{"formula": "DyNbO4 (dysprosium niobium oxide)", "sg": "I41/a", "xc": "r2SCAN", "remark": "4f levels left out", "calculated VBM–CBM gap [eV]": 4.4, "experimental value": "DyNbO4 (C2/c): optical gap 4.93 eV (from a fit with excitons, not a Tauc plot, at room temperature, by diffuse reflectance, on a powder)"}
{"formula": "Cl6 Pd1 S2(10-1) surface", "sg": "P-1", "xc": "r2SCAN+rVV10", "surface energy σ [J/m2]": 0.2}